Calculated properties

At the MACE-MPA-0 (machine-learned potential) level, Hg4S2SeTe (space group Cm, no. 8) (remark: without LO-TO splitting) shows a highest Γ-point phonon frequency of 224 1/cm.

According to rev-vdW-DF2, AsNb (space group I4_1md, no. 109) has a volume of 17.9 Å³/atom. Measurements on AsNb (I41md) find a volume of 17.39 Å³/atom (diffraction).

According to r²SCAN+D3(BJ), Bi3S2SbTe4 (space group Pm, no. 6) has a volume of 31.4 Å³/atom.

According to HISS, ordered MgS0.8Te0.2 (space group I-4m2, no. 119) ((001) in-plane biaxial strain of +2%) has a theoretical direct gap Eg,dir of 3.357 eV.

According to DFT (r2SCAN), AgCuMnS4Sb (space group I-4, no. 82) has a density of states N(E) averaged over approximately EF ± 0.4 eV of 0.267 states/eV per atom, a spin polarization near the Fermi level of 29.45 %, a maximum zone-centre vibrational frequency of the computational cell of 289.5 1/cm and a maximum site-projected spin moment of 4.157 μB.

At the PBE0-1/3+SOC level, FH2Na3 (space group Immm, no. 71) shows a theoretical energy band gap of 6.24 eV.

At the AM05 level, MoPt2-type Pt2W (at 12 gigapascals) shows a volume of 14.4 Å³/atom.

According to DFT (PBEsol), ordered In0.8Al0.2As (space group I-4m2, no. 119) (same cell size and shape as In4AlP5) (remark: doubtful) has a mean clamped-ion dielectric constant of 12.26 and a directionally averaged long-wavelength refractive index of 3.501.

At the DFT (r2SCAN) level, FeW3 (space group Cmmm, no. 65) shows a density of states N(E) averaged over approximately EF ± 0.2 eV of 0.512 states/eV per atom, a mean Fermi speed of 5.924 10⁵ m/s, a spin polarization near the Fermi level of 21.17 % and a maximum site-projected spin moment of 2.635 μB.

At the SevenNet-l3i5 (machine-learned potential) level, Mg5PbSe6 (space group C2/m, no. 12) (remark: without LO-TO splitting) shows a highest Γ-point phonon frequency of 259 1/cm.

According to MACE-MPA-0+D3(BJ) (machine-learned potential), AlSSi (space group R-3m, no. 166) ((0001) in-plane biaxial strain of +0.75%) has a volume of 20.4 Å³/atom.

At the DFT (PBEsol) level, BHfRh3 (space group Pm-3m, no. 221) shows a formation energy per atom of -0.78 eV atom⁻¹.

At the hybrid DFT (HSE06) level, CsNa2O6RbTiZr (space group Amm2, no. 38) shows a hole effective mass mh* harmonically averaged over directions of 1.600 m₀, a GH of 22.96 GPa, an E_VRH of 60.36 GPa, a maximum zone-centre vibrational frequency of the computational cell of 803.0 1/cm, a formation energy referenced to the Amm2 phases of CsRbNa2Ti2O6 and CsRbNa2Zr2O6 of 6.307 meV/atom and a Poisson's ratio (Hill) of 0.314.

According to BLYP, F6IrLu (space group R-3, no. 148) (remark: doubtful) has an electron effective mass m* of 1.77 m₀.

At the DFT (LDA) level, Ge2NbRh3 (space group P4/mmm, no. 123) shows a density of states N(E) averaged over approximately EF ± 0.2 eV of 0.858 states/eV per atom.

According to GFN1-xTB (tight binding), spinel MgO4Ti2 has a density of states N(E) averaged over approximately EF ± 0.4 eV of 1.102 states/eV per atom.